Computed values

Compound, Symmetry, System, Theory, Remark, Result, expt.
FeB5Si4, R3m, -, DFT (PBE), -, mean atomic volume 11.4 Å³/atom, -
platinum(IV) selenide (PtSe2), -, 2D sheet, DFT (PBEsol), without LO-TO splitting, highest Γ-point phonon frequency 231 cm⁻¹, -
Mg3CdZn2S6, Pm, -, HSE06@PBE, -, theoretical E_gap 3.22 eV, -
LuGa3, Pm-3m, -, rev-vdW-DF2, -, bulk modulus K 71 GPa, -
Y2ZnP2Br2, R3m, -, PET-OMat-S (machine-learned potential), -, elastic stiffness coefficient c44 10.17 GPa; ν_VRH 0.352; longitudinal sound velocity vl (polycrystalline) 3.552 km s⁻¹; polycrystalline shear wave velocity 1.697 km s⁻¹; θD from elastic constants 186.9 K, -
wolframite nickel tungsten oxide, -, -1.2% uniaxial strain along [100], BLYP, -, magnetic moment 0.33 μ_B/atom, -
Nb4Co7Cu, P2/m, -, SevenNet-0 (machine-learned potential), -, Voigt–Reuss–Hill shear modulus 53.09 GPa; polycrystalline Young's modulus (Hill) 146.4 GPa, -
MgTaInC, P-6m2, -, SevenNet-l3i5 (machine-learned potential), -, elastic stiffness coefficient c44 14.11 GPa; ν_VRH 0.346; longitudinal sound velocity vl (polycrystalline) 4.155 km s⁻¹; polycrystalline shear wave velocity 2.015 km s⁻¹; θD from elastic constants 263.4 K, -
KLiSe, P4/nmm, +1.6% uniaxial strain along [100], DFT (PBEsol), -, total (electronic + ionic) dielectric constant 8.5, -
Ge2As2Te5, P-3m1, -, rev-vdW-DF2, -, lattice parameter a 4.153 angstrom; unit cell dimension c 16.64 angstrom; theoretical density 6.235 g/cm³; nearest-neighbor distance averaged over all atoms 2.916 angstrom; shortest bond length from As to its first coordination sphere 2.860 angstrom; maximum first-shell bond length around arsenic 3.032 angstrom, "a = 4.084, c = 17.01 Å (trigonal), density 6.3 g/cm³ (trigonal, X-ray density)"
HfRhGe, P-62m, -1% uniaxial strain along [0001], DFT (PBE), -, density of electronic states g(E) within roughly 0.2 eV on either side of the Fermi level 0.716 states/eV per atom; strain energy per atom 0.576 meV atom⁻¹; longitudinal stress in uniaxial tension (+) or compression (−) -1.242 GPa, -
Si3CSn2, P3m1, +3% biaxial strain in the (0001) plane, SCAN, -, mean atomic volume 21.9 Å³/atom, -
In3TeSeS, Cm, -, r2SCAN+D3(BJ), -, lattice parameter a 20.72 angstrom; cell parameter along the b axis 4.072 angstrom; unit cell dimension c 10.04 angstrom; theoretical density 5.168 g/cm³; nearest-neighbor distance averaged over all atoms 2.629 angstrom; β angle of the conventional unit cell 117.8 deg, -
NiPdGe, P4/nmm, -, DFT (r2SCAN), -, mean atomic volume 13.5 Å³/atom, -
TiN, Fm-3m, on the lattice of HfN, DFT (PBE), without LO-TO splitting, highest Γ-point phonon frequency 292 cm⁻¹, -
Cd3Zn3S5Se, P3m1, -, DFT (PBEsol), -, mean atomic volume 22.5 Å³/atom, -
ordered Zn0.5Cd0.5S, P4/mmm, -, DFT (PBE), -, mean atomic volume 19.1 Å³/atom, -
Nb6Cr4Fe7C5, C2/m, -, DFT (PBE), -, lattice parameter a 11.27 angstrom; cell parameter along the b axis 7.887 angstrom; unit cell dimension c 6.679 angstrom; β angle of the conventional unit cell 121.2 deg, -
Li2MnV3O8, P63mc, -, DFT (PBE), -, lattice parameter a 5.763 angstrom; unit cell dimension c 9.759 angstrom; theoretical density 4.136 g/cm³; nearest-neighbor distance averaged over all atoms 1.921 angstrom, -
2H-aluminium nitride, -, at 3 GPa, DFT (PBEsol), -, mean atomic volume 10.4 Å³/atom, AlN (P63mc) at ambient pressure: volume 10.43 Å³/atom (diffraction)
Cd2PI, R3m, -1.5% biaxial strain in the (0001) plane, PBE+D3(BJ), without LO-TO splitting, highest Γ-point phonon frequency 319 cm⁻¹, -
FeCoNi6, P4/mmm, -, DFT (PBEsol), -, theoretical density 9.224 g/cm³; nearest-neighbor distance averaged over all atoms 2.454 angstrom; lattice parameter a 3.475 angstrom; unit cell dimension c 6.962 angstrom; mean bond length between the Fe site and its 12 nearest neighbours 2.463 angstrom, -
rock salt magnesium selenide, -, -, HSE06+D3(BJ), -, theoretical Eg (direct) 3.626 eV, "MgSe (zinc blende, F-43m): band gap 4.05 eV (300 K)"
DyNbS4, I-4m2, at 1 GPa, DFT (PBEsol), -, relative volume change -2.047 %, -
FeCoNi2, Fm-3m, -, DFT (PBEsol), -, wavenumber of the lowest-lying optical phonon at the Brillouin zone centre (negative if imaginary) 154.2 cm⁻¹, -
NbW2MoC4, Cmm2, -, MACE-MPA-0 (machine-learned potential), -, Voigt–Reuss–Hill shear modulus 171.8 GPa; polycrystalline Young's modulus (Hill) 451.4 GPa, -
ordered HfSe1.5Te0.5, -, "2D sheet, +2.4% biaxial strain in its plane", PBE+SOC, doubtful: the gap is so narrow that the bands may be crossed or inverted, theoretical Eg (direct) 0.118 eV, -
wurtzite ZnO, P63mc, -, DFT (PBEsol), -, ΔE relative to the ZB phase -6.83 meV atom⁻¹, -
BeZnSeTe, P3m1, -, PET-MAD-S 1.6 (machine-learned potential), -, wavenumber of the lowest-lying optical phonon at the Brillouin zone centre (negative if imaginary) 66.39 cm⁻¹, -
MnCoNi2, F-43m, -, DFT (PBEsol), -, lattice parameter a 5.594 angstrom; theoretical density 8.774 g/cm³; nearest-neighbor distance averaged over all atoms 2.422 angstrom, -
FeCoF4, Cmmm, "-2.4% uniaxial strain along [010], other dimensions held", DFT (PBE), doubtful, wavenumber of the lowest-lying optical phonon at the Brillouin zone centre (negative if imaginary) 66.61 cm⁻¹, -
Mg3ZnO4, P4/mmm, -, PBE+D3, -, formation energy -2.42 eV atom⁻¹, -